Computed values

PdSe in P63/mmc; PET-MAD-S 1.6 (machine-learned potential); volume: 18.5 Å³/atom; vs observed: PdSe (P42/mbc): volume 19.50 Å³/atom (153 K, diffraction)
Ag2S in Cmcm, [100] axis strained uniaxially by +3%; GGA-PBEsol; volume: 19.1 Å³/atom; vs observed: unstrained Ag2S (P21/c): volume 18.90 Å³/atom (diffraction)
PtNi3GeSi3 in Pm, +1.5% equibiaxial strain in (001); GGA-PBEsol; volume: 13.1 Å³/atom
CuHfN2 in P3m1, [0001] axis strained uniaxially by -1.5%; GGA-PBE; volume: 11.8 Å³/atom
La3FePbO8 in Cmcm; PBE+U; volume: 15.7 Å³/atom
MoReTe4 in Cm; PBE+D3(BJ); volume: 24.5 Å³/atom
SnSi3C2Ge2 in P3m1; r²SCAN; volume: 17.0 Å³/atom
bcc Ru; RPBE; volume: 14.4 Å³/atom; vs observed: Ru (P63/mmc): volume 13.55 Å³/atom (diffraction)